beta-quartz GeO2 (P6222); AM05; cell volume per atom 16.5 Å³ per atom; vs lab value: GeO2 (P42/mnm): volume = 9.21 Å³/atom (diffraction)
tetragonal LiBSiSe4 (I-4, #82); SevenNet-l3i5 (machine-learned potential); cell volume per atom 22.6 Å³ per atom
hexagonal TaW3S8 (P-6m2, #187); PBE+D3(BJ); cell volume per atom 17.7 Å³ per atom
HgCdSeTe (Pmm2), -1.5% biaxial strain in the (010) plane; PBEsol+D3(BJ); cell volume per atom 30.0 Å³ per atom